DFT-HSE06 run on Ca2GeP2 (space group Cmc21, #36), neutral Ca_Ge center, pure-element reservoirs, 30-atom supercell (remark: doubtful: it includes the strain energy of another functional's geometry) finished: formation energy = -0.69 eV
r²SCAN+D3(BJ) run on LuSBr (space group Pmmn), Se substituting for S, 1 in 8 finished: length of lattice vector a = 3.937 angstrom, lattice constant b = 5.293 angstrom, unit-cell edge length c = 8.019 angstrom, average of the 4 shortest interatomic distances from the doping site = 2.757 angstrom, ΔV_atom/V_atom = 0.597 %
DFT-PBEsol run on ZrTi5Pt4Ni2 (space group Pm) finished: mean bond length at the Ti site for 11-fold coordination = 2.814 angstrom, mean bond length at the Zr site for 11-fold coordination = 2.893 angstrom
rev-vdW-DF2 run on ordered W0.75Mo0.25S2 (space group P-6m2, #187), neutral S_Mo center, simulation box of 48 atoms finished: calculated largest Eg near the Fermi energy = 0.419 eV, calculated energy gap between occupied and unoccupied states = 0.000 eV [measured: W0.75Mo0.25S2 (alloy, P63/mmc): band gap 2.27 eV (1 layer, 300 K, scanning tunnelling spectroscopy)]
DFT-PBEsol run on 8H-ZnS (space group P63mc), Ti substituting for Zn (site 4 of 4), 1 in 24 finished: total magnetic moment per cell = 1.93 μB, largest local magnetic moment (spin contribution) = 1.306 μB
rev-vdW-DF2 run on Hf2Ge (space group I4/mcm), Ga substituting for Ge, 1 in 8 finished: DOS within ~0.4 eV of EF = 0.509 states/eV per atom
DFT-PBEsol run on La2BiO2 (space group I4/mmm), Al substituting for Bi, 1 in 5 finished: DOS within ~0.4 eV of EF = 0.291 states/eV per atom
DFT-HSE06 run on CaLaPt4In2 (space group P-6m2), (11-20) surface, 11.5 Å film finished: DOS within ~0.2 eV of EF = 0.352 states/eV per atom